DFT results

HfZr2SiO8 in Immm
functional: GGA-PBEsol
volume: 11 A^3/atom

La2Ge2Te7 in C2/m
functional: GGA-PBEsol
volume: 37 A^3/atom

TlICl6 in R-3m
functional: SevenNet-l3i5 (machine-learned potential)
volume: 34 A^3/atom

FeMnPtAu5 in Pmm2
functional: SOGGA
volume: 16 A^3/atom

C6H6N2O2Te in P-1, at 2 GPa
functional: r2SCAN+D4+SOC
volume: 10 A^3/atom

carbon disulphide in R-3c, at 1 GPa
functional: PET-OMat-S+D3(BJ) (machine-learned potential)
volume: 23 A^3/atom

Zr8C4O in P-4m2, +1% biaxial strain in the (001) plane
functional: SevenNet-0 (machine-learned potential)
volume: 16 A^3/atom

C6Al2Cl10N2S4 in P-1, at 6 GPa
functional: r2SCAN+D3(BJ)
remark: doubtful: the cell isn't fully relaxed
volume: 17 A^3/atom
experimental value: C6Al2Cl10N2S4 (P-1) at ambient pressure: volume 22.63 Å³/atom (293 K, diffraction)

wurtz-stannite copper zinc silicon sulfide, +4.5% uniaxial strain along [010]
functional: r2SCAN meta-GGA
volume: 18 A^3/atom
experimental value: unstrained Cu2ZnSiS4 (Pmn21): volume 18.26 Å³/atom (296 K, diffraction)

K2HfTaO6 in I4/mmm
functional: r2SCAN meta-GGA
volume: 13 A^3/atom

Y2SnTe4 in P-1, C2/m order
functional: r2SCAN meta-GGA
volume: 36 A^3/atom

Sc4Sb2PSe in P4/mmm
functional: PET-OMat-S (machine-learned potential)
volume: 23 A^3/atom